crystal	symmetry	case	theory	remark	result	observed
SrMgBi4O8	Cm, No. 8	-	RS-DDH	-	calculated direct gap E_g,dir 3.522 eV	-
Cu2In4AsPSe4	C222, No. 21	-	HSE06 hybrid DFT	-	calculated direct gap E_g,dir 0.643 eV	-
Li2NbVTe4	P-6m2, No. 187	-	r2SCAN0	doubtful: differences from other cells or methods may come from unequal k-meshes, smearings or other settings	calculated direct gap E_g,dir 1.437 eV	-
ordered In0.2Ga0.8Sb	Cm, No. 8	-	HSE06 hybrid DFT	-	calculated direct gap E_g,dir 0.570 eV	-
Zn3SiSe2F6	P-3m1, No. 164	constrained to the Zn3SiS2F6 lattice	CAM-B3LYP	-	calculated direct gap E_g,dir 7.098 eV	-
hexagonal Ga2S3	-	-	GW (G0W0@r2SCAN)	-	calculated direct gap E_g,dir 3.383 eV	Ga2S3 (monoclinic, Cc): band gap = 3.05 eV (single crystal, 300 K, thermoreflectance)
Ba4Au2SbP	P2/m, No. 10	-	HSE06 hybrid DFT	-	calculated direct gap E_g,dir 0.452 eV	-
Al4B3P3As4	R3m	+0.75% uniaxial strain along [0001]	DFT (PBEsol)	-	calculated direct gap E_g,dir 0.455 eV	-
CsNa2TaSe4	I-42m, No. 121	-	HSE06 hybrid DFT	-	calculated direct gap E_g,dir 2.938 eV; hole effective mass (harmonic mean over directions) 1.199 mₑ	-
Zn5S4Te	I-4	-	r2SCAN+rVV10	-	calculated direct gap E_g,dir 2.246 eV	-
CuNb13O33	C2/m, No. 12	under biaxial strain of +4.5% in the (100) plane, other dimensions fixed	rSCAN	-	calculated direct gap E_g,dir 1.317 eV	-
MgWN2	P63/mmc	+1% biaxial strain in the (0001) plane	HSE06 hybrid DFT	-	calculated direct gap E_g,dir 2.398 eV; hole effective mass (harmonic mean over directions) 0.350 mₑ; energy relative to the unstrained structure 4.645 meV/atom; average in-plane normal stress (+ tensile, − compressive) 7.682 GPa	-